| Formula | Symmetry | System | Theory | Remark | Result | observed |
|---|---|---|---|---|---|---|
| Cd4SO3 | P-43m | - | PET-OMat-S (machine-learned potential) | - | polycrystalline transverse sound velocity 1.707 km s⁻¹; Debye temperature from elastic constants 215.5 K | - |
| In4GaP4As | Imm2 | - | PET-OMat-S (machine-learned potential) | without LO-TO splitting | highest Γ-point phonon frequency 327 cm-1 | - |
| Zn8SeTe7 | P3m1 | ε_biax = -3% in the (10-10) plane, all other strains zero | Stillinger-Weber (force field) | - | elastic strain energy 22.46 meV atom⁻¹; average in-plane stress (σxx + σyy)/2 (tensile > 0) -4.909 GPa | - |
| Cr2Sn | I4/mmm | - | hybrid DFT (HSE06) | - | minimum optical phonon frequency ω_min at the Γ point (imaginary modes negative) 182.1 cm-1 | - |
| HfNb2VC4 | P4/mmm | - | r²SCAN+SOC | - | volume 11.0 Å3/atom | - |
| Lu6As2PSb3 | C2/m | - | optB88-vdW | - | volume 25.1 Å3/atom | - |
| GaAl3N4 | P-43m | ε_biax = +1.5% in the (111) plane, all other strains zero | DFT (PBEsol) | - | elastic strain energy 7.037 meV atom⁻¹; average in-plane stress (σxx + σyy)/2 (tensile > 0) 7.174 GPa | - |
| YSc2In2N5 | Cm | +4.5% biaxial strain in the (001) plane, other dimensions held | DFT (r2SCAN) | - | calculated VBM–CBM gap 1.61 eV | - |
| TiRhCo4 | F-43m | - | DFT (PBEsol) | - | volume 11.8 Å3/atom | - |
| In2Ga2As3P | R3m | - | DFT (PBEsol) | - | volume 25.0 Å3/atom | - |
| CrB | Cmcm | +1.5% shear deformation between [001] and [010] | r²SCAN-L | - | electronic DOS in a window of about ±0.2 eV centered on the Fermi energy 0.670 states/eV per atom; ⟨vF⟩ 3.297 10⁵ m/s; elastic strain energy 1.274 meV atom⁻¹; σ_shear 3.323 GPa | - |
| Ga2At3 | I4_1/amd | under biaxial strain of +0.75% in the (110) plane | DFT (r2SCAN) | - | minimum optical phonon frequency ω_min at the Γ point (imaginary modes negative) -47.83 cm-1 | - |
| Ge2Sn3 | R3m | under biaxial strain of +4.5% in the (0001) plane | GFN1-xTB (tight binding) | - | minimum optical phonon frequency ω_min at the Γ point (imaginary modes negative) 21.27 cm-1 | - |
| NiO | P3m1 | - | DFT (PBEsol) | - | magnetization M 0.86 Bohr magnetons per atom | - |
| VS | P-6m2 | lattice parameters set to TiS values | hybrid DFT (HSE06) | - | electronic DOS in a window of about ±0.2 eV centered on the Fermi energy 0.726 states/eV per atom; ⟨vF⟩ 3.752 10⁵ m/s | - |
| Nb2C | P-3m1 | uniaxial strain ε = -1.2% along [0001] | hybrid DFT (HSE06) | - | electronic DOS in a window of about ±0.2 eV centered on the Fermi energy 0.247 states/eV per atom; ⟨vF⟩ 4.030 10⁵ m/s; elastic strain energy 2.187 meV atom⁻¹; uniaxial stress (tension positive) -4.646 GPa | - |
| Sc2IrAg | P4/mmm | - | DFT (r2SCAN) | - | volume 18.2 Å3/atom | - |
| HfZr2TiO8 | P-42m | under biaxial strain of -0.5% in the (100) plane | DFT (r2SCAN) | - | total (electronic + ionic) dielectric constant 29.5 | - |
| GaPO4 | Cmcm | lattice parameters set to GaVO4 values | DFT (PBEsol) | - | minimum optical phonon frequency ω_min at the Γ point (imaginary modes negative) -82.01 cm-1; direction-averaged optical dielectric constant 3.479; polarization-averaged long-wavelength refractive index 1.865 | unstrained GaPO4 (P3121): electronic permittivity = 2.57 (optical); unstrained GaPO4 (cristobalite type): refractive index = 1.56 (at 589 nm) |
| In3Al2P2Sb3 | R3m | - | DFT (PBEsol) | without LO-TO splitting | highest Γ-point phonon frequency 402 cm-1 | - |
| Co4GeSi | P4/mmm | lattice parameters set to Pt4GeSi values | DFT (r2SCAN) | doubtful; without LO-TO splitting | highest Γ-point phonon frequency 331 cm-1 | - |
| RuAl2 | I4/mmm | - | PET-OMAD-S (machine-learned potential) | - | stiffness matrix element C44 146.8 GPa; Poisson's ratio from the Hill-averaged bulk and shear moduli 0.231; polycrystalline longitudinal sound velocity 7.039 km s⁻¹; polycrystalline transverse sound velocity 4.163 km s⁻¹; Debye temperature from elastic constants 574.4 K | RuAl2 (orthorhombic TiSi2 type, Fddd): Debye temperature = 520 K (ceramic, from elastic constants, ultrasonic pulse echo) |
| SbCrF6 | R-3 | - | DFT (r2SCAN) | - | formation energy from the elements -2.70 eV/atom | - |
| Sc3In2GaN6 | P3m1 | +3.38% shear deformation between [1-100] and [0001] | vdW-DF-C09 | - | calculated VBM–CBM gap 1.30 eV | - |